DFT results

NdRh2B2C [I4/mmm], (100) surface, 3.8 Å film
functional: PET-OMat-S (machine-learned potential)
E_surf: 1.62 J/m^2

(001)-oriented AuCu3In surface [Imma, orthorhombic], thickness t = 12.7 Å
functional: LDA
work function φ: 4.48 eV

TiMoGe4 [C2/m, monoclinic], neutral V_{Mo}, 36-atom cell, chemical potentials of the pure elements
functional: SOGGA
remark: doubtful: it includes the strain energy of another functional's geometry
formation enthalpy: 3.16 eV

Ca6RuO8 [I4/mmm, tetragonal]
functional: BEEF-vdW
remark: doubtful: the average over energy may be far from the value at the Fermi level itself, and can even change the other way
density of states within about 0.4 eV of the Fermi energy: 0.264 states/eV per atom
spin polarization near EF: -98.75 %

TiMnCoGe [F-43m], (110) surface, 4.1 Å film
functional: optPBE-vdW
remark: doubtful: it includes the strain energy of another functional's geometry
E_surf: 1.95 J/m^2

Co2PtTe4 [Fd-3m, cubic]
functional: PBEsol
density of states within about 0.4 eV of the Fermi energy: 0.427 states/eV per atom

CdPb3S4 [Pm-3m, cubic]
functional: r²SCAN+rVV10
mean atomic volume: 24.8 Å³/atom

TaAl [I41/amd], (001) surface, 10.7 Å film
functional: optB88-vdW
remark: doubtful: it includes the strain energy of another functional's geometry
E_surf: 1.92 J/m^2

MgGeO3 [P2_1/m, monoclinic]
functional: r²SCAN+D3(BJ)
calculated VBM–CBM gap: 3.84 eV
experiment: MgGeO3 (Pbca): optical gap = 5.68 eV (polycrystal, 295 K, diffuse reflectance)

Ca8PtIn2 [P-1]
functional: vdW-DF-cx
density of states within about 0.4 eV of the Fermi energy: 0.739 states/eV per atom

La4PdNi [P4/mcc, tetragonal]
functional: WC
remark: doubtful: it includes the strain energy of another functional's geometry
ΔHf: -0.30 eV/atom

Hg3ZnTe4 [Pc]
functional: r2SCAN
mean atomic volume: 33.7 Å³/atom